Calculated properties

We ran phonons alone in PBEsol, at 300 K on BaOs2As2 (I4/mmm, no. 139) and found that its electron mean free path at room temperature is 4.6 nm.
We ran DFT-HSE06 on LiTl2VO4 (Cmc21) and found that its calculated E_g (direct) is 4.31 eV and its calculated band gap with SOC is 3.98 eV.
When Cs2OsO4 (Pnma, no. 62) is calculated with DFT-r2SCAN, the mass density is 5.35 g/cm^3 and the energy of cohesion is 4.52 eV/atom.
When K2Na3LiSb2 (P-4m2) is calculated with DFT-HSE06, the calculated E_g (direct) is 1.60 eV.
When SrAu2Si2 (I4/mmm, no. 139) is calculated with DFT-r2SCAN, the mass density is 8.99 g/cm^3, the energy above the convex hull of competing phases is 7 meV atom⁻¹, the energy of cohesion is 4.10 eV/atom and the D(E_F) is 0.30 per eV per atom.
We ran DFT-r2SCAN on Ba2ThMn2Sb4 (C2/m, no. 12) and found that its enthalpy of formation is -0.97 eV/atom.
When LuRu3Si2 (P6/mmm) is calculated with DFT-r2SCAN, the enthalpy of formation is -0.66 eV/atom.
When Na4Cd2As2O (I4/mmm, no. 139) is calculated with DFT-HSE06, the magnetization M is 0.00 μ_B/atom.
When Fe3CrO4(OH)4 (R3m) is calculated with r²SCAN+rVV10, at 0 K, by one route, the spontaneous polarization is 49.4 μC/cm².
When Rb4PdBr2 (I-42d, no. 122) is calculated with r²SCAN+rVV10, the enthalpy of formation is -1.07 eV/atom.
We ran r²SCAN, for the best-conducting or the mean polarisation on ThGeS (I4/mmm, no. 139) (remark: above a zero of ε1 at 1.74 eV that is too damped to count) and found that its lowest plasmon energy (best-conducting or mean polarization) is 17.48 eV.
We ran DD-r²SCANH on ScOCl (P4/nmm, no. 129) and found that its calculated band gap is 6.82 eV.
When NaYHg2 (Fm-3m, no. 225) is calculated with DFT-r2SCAN, the mass density is 8.91 g/cm^3, the energy above the convex hull of competing phases is 25 meV atom⁻¹, the energy of cohesion is 1.93 eV/atom and the D(E_F) is 0.63 per eV per atom.
We ran DFT-r2SCAN on MgPd4Al2Si (P4/mmm, no. 123) and found that its atomic volume is 14.3 Å³/atom.
When NbAu2 (Immm, no. 71) is calculated with DFT-r2SCAN, the atomic volume is 17.2 Å³/atom. Experiment gives NbAu2 (P6/mmm) a volume of 16.89 Å³/atom (diffraction).
When KBi (P4/mmm) is calculated with vdW-DF-cx, the enthalpy of formation is -0.35 eV/atom.
When HfMo2 (Fd-3m) is calculated with DFT-r2SCAN, the calculated band gap is 0.00 eV. When HfMo2 (hP24 (Ni2Mn type), P63/mmc) is measured, the band gap is 0 eV (a metal, no gap).
When KSrPSe3S (Pnma, no. 62) is calculated with r²SCAN+rVV10, the mass density is 3.53 g/cm^3, the energy above the convex hull of competing phases is 9 meV atom⁻¹ and the energy of cohesion is 3.73 eV/atom.
When Cs2AlBS4 (Fddd) is calculated with DFT-r2SCAN, the high-frequency dielectric constant ε_∞ (r2SCAN) is 3.51.
We ran DFT-r2SCAN on LaTcSi3 (I4mm, no. 107) and found that its bulk elastic modulus is 105 GPa.
We ran DFT-r2SCAN on Fe2N (Pnnm, no. 58) and found that its maximum on-site magnetic moment is 2.60 μB, its μ_0M_s is 0.00 T, its modulus of the electron spin polarization P(E_F) is 0.0 % and its energy advantage of parallel spin alignment over the best alternative arrangement is -27 meV per magnetic atom. Experiment gives Fe2N (Pbcn) an ordered moment of 0.06 μB (for Fe, average moment per Fe). Experiment gives Fe2N (ζ, Pbcn) a saturation moment per atom of 0.033 μB.
We ran r²SCAN+rVV10 on CsTaNF3 (P-62m) and found that its atomic volume is 17.9 Å³/atom.
We ran DFT-HSE06 on KAgV2O6 (C2/c) and found that its calculated band gap is 3.34 eV.
We ran DFT-r2SCAN on SrThO3 (Pnma, no. 62) and found that its mass density is 7.19 g/cm^3, its energy above the convex hull of competing phases is 76 meV atom⁻¹ and its energy of cohesion is 6.88 eV/atom. Measurements on it find a density of 7.07 g/cm³ (orthorhombic perovskite, theoretical density).